Calculated properties

Mn1 Os1 Ti2 (Fm-3m, No. 225) was studied in SCAN, where its density of states N(E) averaged over approximately E_F ± 0.2 eV equals 0.531 states/eV per atom, its mean Fermi velocity ⟨v_F⟩ equals 4.969 10⁵ m/s, its spin polarization near the Fermi level equals -55.12 % and its largest local spin magnetic moment μ_spin equals 0.975 μ_B.
Ta (Im-3m) was studied in LAK, where its density of states N(E) averaged over approximately E_F ± 0.2 eV equals 1.246 states/eV per atom and its mean Fermi velocity ⟨v_F⟩ equals 5.860 10⁵ m/s.
HT-lithium cobalt dioxide (+1% [0001] uniaxial strain) was studied in PET-OMAD-S (machine-learned potential), where its lowest optical phonon frequency at Γ (imaginary shown as negative) equals 235.3 cm-1.
fcc Ir (Fm-3m) was studied in DFT-PBE, where its V/N equals 14.5 Å³ per atom. As measured, it has a volume of 14.15 Å³/atom (diffraction).
orthorhombic nickel monosilicide (Pnma, No. 62) was studied in DFT-r2SCAN, where its V/N equals 11.9 Å³ per atom. Measurements on it find a volume of 12.15 Å³/atom (diffraction).
Within HSEsol, ordered In₀.₅Ga₀.₅P (P-4m2, No. 115) (lattice fixed to that of InAlP₂) is found to have a theoretical bandgap of 1.74 eV. Experiment gives In0.5Ga0.5P (phase not stated) a band gap of 1.83 eV (p-type layer in tandem cell).
Ag6 Se5 Te1 (P3m1, No. 156) was studied in DFT-PBEsol, where its lattice parameter a equals 4.296 Å, its c equals 18.68 Å, its theoretical density equals 6.505 g/cm^3, its average nearest-neighbor distance equals 2.536 Å, its minimum first-shell distance around Ag equals 2.549 Å and its first-shell Ag bond distance (max.) equals 2.708 Å.
Ca1 O6 Ru2 Sr1 (I-42m, No. 121) (external pressure of 12 GPa) was studied in DFT (LDA), where its magnetic moment per atom equals 0.17 μB/atom.
O3-NaScO₂ (-1.5% isotropic strain within the (0001) plane) was studied in CHGNet 0.3.0 (machine-learned potential), where its V/N equals 11.7 Å³ per atom. Experiment gives unstrained NaScO2 (R-3m) a volume of 11.77 Å³/atom (diffraction).
Hf2 O8 V1 Zr1 (Cmmm, No. 65) (-3.6% (001) biaxial strain, out-of-plane dimension fixed) was studied in DFT-HSE06, where its largest local spin magnetic moment μ_spin equals 0.973 μ_B.
Ge2 N4 Si1 (Cc, No. 9) (-2% [010] uniaxial strain) was studied in DFT-r2SCAN, where its lowest optical phonon frequency at Γ (imaginary shown as negative) equals 171.9 cm-1, its orientationally averaged electronic relative permittivity ε_r,∞ equals 4.940 and its direction-averaged n(0) equals 2.223.
Co3 Fe1 Mn1 Ni3 (P-4m2, No. 115) (-3% (001) biaxial strain, out-of-plane dimension fixed) was studied in DFT-r2SCAN, where its magnetic moment per atom equals 1.71 μB/atom.
Within GW (G0W0@PBEsol), TiAsCl (P3m1) (+1% biaxial strain in the (0001) plane) is found to have a theoretical bandgap of 0.88 eV.
Within rev-vdW-DF2, ordered Sn₀.₂₅Ge₀.₇₅ (P3m1, No. 156) (+3% shear, axes [1-100] and [0001]) is found to have a density of states N(E) averaged over approximately E_F ± 0.2 eV of 0.098 states/eV per atom, a strain energy per atom of 1.982 meV atom⁻¹ and a tangential stress of 0.779 GPa.
Within DFT-PBE, Nb1 O7 Sc1 Y2 (Cm, No. 8) (-1.2% isotropic strain within the (010) plane) is found to have a first-shell O bond distance (max.) of 2.325 Å and an out-of-plane strain normal to (010) of 1.573 %.
Within DFT-PBE, BaAg2In (R-3m) is found to have a V/N of 29.5 Å³ per atom.